Calculated properties

| formula | symmetry | method | average volume per atom [A^3/atom] | observed |
|---|---|---|---|---|
| Hf2SnGeO8 | I-4m2 | GGA-PBE | 13 | - |
| ordered Cs$_{0.5}$Rb$_{0.5}$O | Imm2, No. 44 | SevenNet-0 (machine-learned potential) | 26 | - |
| SnI$_{2}$ | R$\bar{3}$m, No. 166 | rVV10 | 42 | - |
| Cd$_{2}$HgZn$_{2}$S$_{5}$ | R3m, No. 160 | GGA-PBE | 24 | - |
| cinnabar HgTe | - | GGA-PBEsol | 30 | HgTe (F-43m): volume = 33.50 Å³/atom (diffraction) |
| Cs2PbSnI4Br2 | Pmmm | revPBE+D3(BJ) | 45 | - |
| In$_{3}$AlTeSe$_{3}$ | P3m1, No. 156 | PET-MAD-S 1.6+D3(BJ) (machine-learned potential) | 29 | - |
| InAl$_{2}$GaAs$_{3}$Sb | Cm, No. 8 | r2SCAN meta-GGA | 26 | - |
| TaMo$_{2}$SnSe$_{4}$S$_{4}$ | P3m1, No. 156 | PBE+D3(BJ) | 20 | - |
| Mo3S4Se2 | Cm | PBE+D3(BJ) | 18 | - |
| PbSiCSn | Cm | SevenNet-0 (machine-learned potential) | 23 | - |
| Au | Fm-3m | SevenNet-0 (machine-learned potential) | 18 | volume = 16.96 Å³/atom (diffraction) |